Computed values

* Dy2Pd4Ga3 (Cmce): r2SCAN mean atomic volume 17.7 Å3/atom
* scheelite-type PbWO4 (I41/a): r2SCAN (on a learned potential's structures, which DFT didn't relax again where its forces were small, with any size correction from that potential's own relaxations) diffusion barrier of interstitial copper along the most favourable path 0.469 eV
* Magnéli phase V$_7$O$_{13}$: r2SCAN+U relative volume change on filling with lithium 1.6 %, average lithium insertion voltage 2.22 V, decomposition energy after filling with lithium (negative if stable) 20 meV per atom, moles of Li atoms taken up per mole of host formula units 0.5, mean lithium binding energy at interstitial sites 2.22 eV
* scandium aluminate perovskite (Pnma, orthorhombic): r2SCAN+rVV10 mean atomic volume 9.2 Å3/atom; vs lab value: volume = 9.30 Å³/atom (diffraction)
* Zr$_8$C$_3$O$_2$ (C2/m, monoclinic): r2SCAN mean atomic volume 15.4 Å3/atom
* Ti$_5$N$_4$ (I4/m, tetragonal), v$_{\mathrm{N}}^{0}$: r2SCAN M$_{tot}$(with vacancy) − M$_{tot}$(pristine) 0.40 μB
* FeGeSi$_{30}$ (P1, triclinic), Mg$_{\mathrm{i}}$: r2SCAN, against HSE06's band edges defect donor level below the conduction band edge 0.49 eV, depth of the defect's deepest level from the nearer band edge 0.49 eV
* cubic zirconia, treated as non-magnetic: r2SCAN formation energy per atom -3.70 eV/atom; vs lab value: ZrO2 (monoclinic, P21/c): formation enthalpy = -262.3 kcal/mol (298 K)
* K$_2$Ca$_2$C$_3$O$_9$(01-12) slab (R3, rhombohedral): r2SCAN+rVV10 surface energy γ 0.72 J m-2
* NiHo₂Si₃ (P6/mmm): r2SCAN mean formation energy of a set of vacancies 2.23 eV
* Zn$_3$Co$_2$Hf$_3$(20-21) slab (P-62m, hexagonal): r2SCAN surface energy γ 1.86 J m-2
* MnCaTeO$_6$ (P312, trigonal): r2SCAN+U shear modulus 61 GPa, Young's modulus E 156 GPa